Calculated properties

formula & space group & case & functional & result & measured \\
\hline
Nb$_{7}$Ni$_{6}$ μ phase & - & - & GGA-PBEsol & volume 14 Å³ per atom & - \\
Ag2Sb2MnTe6 & C2/m & - & r2SCAN+rVV10 & volume 28 Å³ per atom & - \\
Pb7STe6 & C2/m & - & N12-SX & computed band gap 1.1 eV & - \\
BiSbO4 & Cmc21 & - & WC & hole mass (harmonic mean over directions) 1.819 m_e & - \\
Ti4Ir2Si3Ge & Immm & - & PET-OMat-S (machine-learned potential) & shear modulus (Hill average) 98.75 GPa; Young's modulus (Hill average) 248.2 GPa; highest zone-centre vibration of the computed cell 482.4 cm⁻¹; energy relative to the Amm2 order -1.900 meV/atom; Poisson's ratio (Hill average) 0.256; longitudinal speed of sound in a polycrystal 6.102 km/s & - \\
HfMnGaC & P-6m2 & - & GGA-PBEsol & net magnetic moment 0.3 μB per atom & - \\
Ag$_{3}$Sn intermetallic & P6$_{3}$/mmc & - & SCAN+rVV10 & formation energy 0.0 eV per atom & Ag3Sn (Pmmn): formation enthalpy = -18.8 kJ/mol (extrapolated from measurements at 327 to 427 K, at 298 K, by electromotive force measurements) \\
MgZn$_{5}$Se$_{2}$Te$_{4}$ & P3m1 & +2.25% uniaxial strain along [1-100] & HSE & computed band gap 1.6 eV & - \\